Computed values

| Formula | Space group | System | Theory | Remark | Result | lab value |
|---|---|---|---|---|---|---|
| ordered Ba₀.₅Ca₀.₅ | Pm3̄m | - | r2SCAN+rVV10 | - | net magnetic moment 0.0 μB per atom | - |
| RbAsO₃ | R3̄ | - | r2SCAN+rVV10 | - | density 4.86 g/cm³; energy above competing phases 115 meV/atom; cohesive energy 4.07 eV/atom | - |
| CaZrNi₄ | F4̄3m | - | r²SCAN | - | volume 14 Å³ per atom | - |
| Ba₅Pd₄As₄ | Immm | - | r²SCAN | - | volume 28 Å³ per atom | - |
| Ba3NPo | Pm-3m | - | r2SCAN+rVV10 | metallic, and in good metals electrons carry most of the heat | Debye mean of the sound speeds 2.08 km/s; highest sound speed in any direction 3.40 km/s; lowest sound speed in any direction 1.75 km/s; acoustic impedance of a polycrystal 20.5 MRayl; least lattice thermal conductivity at 300 K by Cahill's model 0.37 W/(m K) | - |
| Ba₂AlGe(001) | Pmmn | - | r2SCAN+rVV10 | - | surface energy 0.4 J/m² | - |
| CuAlO2:Mg,Ag ([Mg] = 10^20.3 cm⁻³, [Ag] = 10^16 cm⁻³) grown at 1100 °C (anion share 0.2, Cu share 0.9) | - | - | VASP (PBEsol with hybrid band edges) | - | log10 of the holes per cm³ 17.60; log10 of the compensating charge per cm³ 16.29; supersaturation 0.0332 eV | - |
| Pt₈Si₃ | I4/mcm | - | r²SCAN | - | net magnetic moment 0.0 μB per atom | - |
| Pd deposited on Pd(100) at 450 K at a rate of 0.02 ML/s | - | - | PBE barriers and bonds in kinetic Monte Carlo | - | log10 of the islands per cm² 12.12; seed left bare at 1 ML 5.63 % | - |
| bismuthinite (Bi₂S₃) | Pnma | - | HSE06 | - | calculated least direct gap 2.07 eV | Bi2S3 (Pnma): smallest direct gap 1.7 eV (electrodeposited film) |
| SmPdAl | P6̄2m | - | r²SCAN | - | formation energy -0.9 eV per atom | - |
| Rh3Ga3Ge4 | Im-3m | - | r²SCAN | - | calculated band gap 0.0 eV | - |
| ordered GeSe₀.₅S₀.₅ | Pmc2₁ | - | r2SCAN+D4 | - | density 4.70 g/cm³; energy above competing phases 23 meV/atom | - |
| 32 um 3C-GaN with 2E15/cm3 doping | - | - | PBE electron-phonon scattering with PBE bands corrected to HSE06, in an energy-diffusion equation | - | electrons' drift velocity at breakdown 1.19 10⁷ cm/s | - |
| MgAu₉(0001) | P3̄m1 | - | r²SCAN | - | surface energy 0.8 J/m² | - |
| TmPtIn | P6̄2m | H in an interstitial position (Hᵢ) | r²SCAN | 4f moments left out | binding energy of one added H atom 0.26 eV; volume that one added H atom takes up 3.9 Å³; change of the cell's net moment with one H atom added 0.00 μB | - |
| Ba3Y4O9 | R3 | (01-12) surface, another cut | r²SCAN | - | surface energy 0.9 J/m² | - |
| EuIr2Sb2 | P4/nmm | (001) surface | RPBE | - | adsorption energy of CH3 by RPBE 0.39 eV; adsorption energy of C by RPBE 2.48 eV; adsorption energy of C less that of CH3 by RPBE 2.09 eV | - |
| NaHgPO₄ | Cmcm | - | r²SCAN | - | formation energy -1.9 eV per atom | - |
| CsCl₃ | Pnma | - | r2SCAN+rVV10 | - | calculated least direct gap 2.87 eV | - |
| Y₂ScAlO₆ | P2₁/c | - | r²SCAN | - | volume 11 Å³ per atom | - |
| BSe | R-3m | - | r2SCAN+D4 | - | volume 16 Å³ per atom | - |
| 5% CdTe-alloyed ZnTe:P (N_P = 10^19.75 cm⁻³, T_growth = 1000 °C, anion share = 0.2) | - | - | HSE (33% exact exchange) defect energies in mass action | in holes, at the solubility limit | log10 of the doping limit per cm³ 19.62 | - |
| PbThTe₃ | Pnma | - | r2SCAN+rVV10 | - | calculated band gap 1.0 eV | - |
| LaPt₂Si₂(100) | P4/nmm | - | r²SCAN | - | surface energy 1.3 J/m² | - |
| Ga in Ge(001) under −3% strain exposed to Bi at Δμ_Bi = −0.25 eV | - | - | VASP (PBE) | - | surface energy 0.561 J/m²; mean surface stress -0.410 N/m; distance to a phase boundary 0.25 eV; segregation energy 0.0388 eV | - |
| PtGa | P2₁3 | - | r²SCAN | - | volume 15 Å³ per atom | - |
| BaPt2As2 | P4/nmm | (102) surface | r²SCAN | - | surface energy 0.6 J/m² | - |
| ErNiSb₂ | P4/nmm | - | r²SCAN | - | volume 22 Å³ per atom | - |
| B2 KI | - | - | r2SCAN+rVV10 | - | formation energy -1.7 eV per atom | KI (Fm-3m): formation enthalpy -327.9 kJ/mol (compiled standard enthalpy) |
| 9 um 3C-BN with 2E15/cm3 doping | - | - | Golden-rule ionisation rates on PBE orbitals with energies corrected to HSE06 | - | holes' ionisation threshold 7.93 eV | - |
| SrPd(110) | Pm3̄m | - | r2SCAN+rVV10 | - | surface energy 0.8 J/m² | - |